DFT results

Calculations on ordered Sb2S0.5Se0.5Te2 (space group Pm) with rVV10 (remark: without LO-TO splitting) yield a highest zone-center phonon of 203 cm-1. Calculations on Li5PS (space group P4/mmm) with vdW-DF-cx (remark: without LO-TO splitting) yield a highest zone-center phonon of 484 cm-1. Calculations on the platinum nickel silicide PtNi<sub>3</sub>Si<sub>2</sub> (space group P4mm, tetragonal) with DFT (PBEsol) (remark: without LO-TO splitting) yield a highest zone-center phonon of 486 cm-1. Calculations on the cesium cadmium yttrium fluoride CsCdYF<sub>6</sub> (space group P312, trigonal) (at the lattice parameters of RbCdYF<sub>6</sub>) with DFT (r2SCAN) (remark: without LO-TO splitting) yield a highest zone-center phonon of 465 cm-1. With SevenNet-0 (machine-learned potential), we obtain for intermetallic Au<sub>2</sub>CuSn (space group R3m, rhombohedral) (remark: without LO-TO splitting) a highest zone-center phonon of 171 cm-1. Calculations on zinc tin antimonide (space group P-4m2, tetragonal) with DFT (r2SCAN) (remark: without LO-TO splitting) yield a highest zone-center phonon of 198 cm-1. Calculations on GaAl<sub>3</sub>P<sub>3</sub>Sb (space group Pmm2, orthorhombic) (at the lattice parameters of GaAl<sub>3</sub>P<sub>3</sub>As) with DFT (PBEsol) (remark: without LO-TO splitting) yield a highest zone-center phonon of 461 cm-1. Calculations on intermetallic BaAu<sub>3</sub> (space group R-3m, rhombohedral) with PET-OMat-S (machine-learned potential) (remark: without LO-TO splitting) yield a highest zone-center phonon of 118 cm-1. Calculations on Ga5N3As2 (space group R3m) (+1% biaxial strain in the (10-10) plane) with DFT (PBEsol) (remark: without LO-TO splitting) yield a highest zone-center phonon of 615 cm-1. With DFT (PBEsol), we obtain for the silver zinc gallium oxide AgZn<sub>2</sub>GaO<sub>4</sub> (space group I-42m, tetragonal) (remark: without LO-TO splitting) a highest zone-center phonon of 630 cm-1. Calculations on KLiCu2Br4 (space group I222) (-0.5% uniaxial strain along [010]) with CHGNet 0.3.0 (machine-learned potential) (remark: without LO-TO splitting) yield a highest zone-center phonon of 291 cm-1. In the lab, AgCl (Fm-3m) shows a highest zone-centre phonon of 105 cm⁻¹ (290 K, far-infrared reflection). With PET-OMat-S (machine-learned potential), we obtain for silver(I) chloride (space group P6<sub>3</sub>mc, hexagonal) (remark: without LO-TO splitting) a highest zone-center phonon of 190 cm-1. Calculations on Fe2RuGa3 (space group P4/mmm) with SevenNet-l3i5 (machine-learned potential) (remark: without LO-TO splitting) yield a highest zone-center phonon of 257 cm-1. With DFT (r2SCAN), we obtain for CaBiAsO6 (space group P312) (remark: without LO-TO splitting) a highest zone-center phonon of 663 cm-1. Calculations on HfMoS<sub>3</sub>Te (space group P3m1, trigonal) (P = 3 GPa) with r²SCAN+D3(BJ) (remark: without LO-TO splitting) yield a highest zone-center phonon of 447 cm-1. With DFT (PBEsol), we obtain for the beryllium cadmium zinc telluride BeCd<sub>2</sub>ZnTe<sub>4</sub> (space group R3m, rhombohedral) (remark: without LO-TO splitting) a highest zone-center phonon of 465 cm-1.